First-principles data

According to r2SCAN, Li₄BN₂(N₃) (space group C2/m) (remark: without LO-TO splitting) has a top optical phonon of 2166 cm⁻¹.
At the r2SCAN level, TiTaN₃ (space group R3c) (remark: without LO-TO splitting) shows a top optical phonon of 855 cm⁻¹.
At the r2SCAN+D4 level, tetragonal BiOBr (remark: without LO-TO splitting) shows a top optical phonon of 474 cm⁻¹.
At the r2SCAN level, Rb₂SnF₆ (space group P3̄m1) (remark: without LO-TO splitting) shows a top optical phonon of 564 cm⁻¹.
According to r2SCAN+rVV10, LaTe2O5Cl (space group P-1) (remark: without LO-TO splitting) has a top optical phonon of 786 cm⁻¹.
According to r2SCAN+rVV10, Na₃AuS₂ (space group R3̄c) (remark: without LO-TO splitting) has a top optical phonon of 366 cm⁻¹.
At the r2SCAN+rVV10 level, Ga₂Sb₂Te₅ (space group P3m1) (remark: without LO-TO splitting) shows a top optical phonon of 277 cm⁻¹.
According to r2SCAN, NaLiZrF6 (space group P-31m) (remark: without LO-TO splitting) has a top optical phonon of 613 cm⁻¹.
According to PBEsol, TlCuThTe3 (space group Cmcm) (remark: without LO-TO splitting) has a top optical phonon of 163 cm⁻¹.
At the r2SCAN level, CsLuF₄ (space group Cmcm) (remark: without LO-TO splitting) shows a top optical phonon of 526 cm⁻¹.
According to r2SCAN+rVV10, TeO₂ (space group P2₁) (remark: without LO-TO splitting) has a top optical phonon of 743 cm⁻¹. When TeO2 (alpha-TeO2 tetragonal, P41212) is measured, the highest zone-centre phonon is 784 cm⁻¹ (single crystal, polarized Raman).
According to r2SCAN, Ag₄Hf₃S₈ (space group P4₃32) (remark: without LO-TO splitting) has a top optical phonon of 357 cm⁻¹.
According to r2SCAN, Be₂VO₃F₃ (space group I2₁2₁2₁) (remark: without LO-TO splitting) has a top optical phonon of 1059 cm⁻¹.
According to r2SCAN+rVV10, LuCl₃ (space group Fm3̄m) (remark: without LO-TO splitting) has a top optical phonon of 277 cm⁻¹.
At the r2SCAN+rVV10 level, ZnIr₂Te₄ (space group Fd3̄m) (remark: without LO-TO splitting) shows a top optical phonon of 209 cm⁻¹.
At the r2SCAN level, PbLuInS₄ (space group Pnma) (remark: without LO-TO splitting) shows a top optical phonon of 341 cm⁻¹.
At the r2SCAN level, BaSrHf₂O₆ (space group Cmcm) (remark: without LO-TO splitting) shows a top optical phonon of 818 cm⁻¹.
At the r2SCAN+rVV10 level, Na₂AlBS₄ (space group C2/c) (remark: without LO-TO splitting) shows a top optical phonon of 685 cm⁻¹.
According to r2SCAN+rVV10, KAuTe₂ (space group P4/mbm) (remark: without LO-TO splitting) has a top optical phonon of 182 cm⁻¹.
According to r2SCAN+rVV10, Li2BeF4 (space group Pnma) (remark: without LO-TO splitting) has a top optical phonon of 917 cm⁻¹.
At the r2SCAN+rVV10 level, Li₂GeTe₂ (space group P3̄m1) (remark: without LO-TO splitting) shows a top optical phonon of 314 cm⁻¹.
At the r2SCAN+rVV10 level, MgIn₂Te₄ (space group I4̄2m) (remark: without LO-TO splitting) shows a top optical phonon of 258 cm⁻¹.
At the r2SCAN level, SrLaScO4 (space group Cmcm) (remark: without LO-TO splitting) shows a top optical phonon of 654 cm⁻¹.
According to r2SCAN, Pb₂CdF₆ (space group Immm) (remark: without LO-TO splitting) has a top optical phonon of 355 cm⁻¹.
At the r2SCAN level, Na₂PdSe₂ (space group Cmc2₁) (remark: without LO-TO splitting) shows a top optical phonon of 237 cm⁻¹.
According to r2SCAN, BiGaO₃ (space group Pc) (remark: without LO-TO splitting) has a top optical phonon of 718 cm⁻¹.
According to r2SCAN, BaHBO₂ (space group P2₁/c) (remark: without LO-TO splitting) has a top optical phonon of 2188 cm⁻¹.
At the r2SCAN level, LiSrN (space group Pnma) (remark: without LO-TO splitting) shows a top optical phonon of 590 cm⁻¹.
According to r2SCAN, CaRe₂O₈ (space group P3̄m1) (remark: without LO-TO splitting) has a top optical phonon of 1036 cm⁻¹.
At the r2SCAN level, Ra₂PbF₆ (space group Immm) (remark: without LO-TO splitting) shows a top optical phonon of 304 cm⁻¹.
At the r2SCAN+rVV10 level, ZnNbVO₆ (space group Cm) (remark: without LO-TO splitting) shows a top optical phonon of 932 cm⁻¹.
According to r2SCAN, RbLuF4 (space group Cmcm) (remark: without LO-TO splitting) has a top optical phonon of 537 cm⁻¹.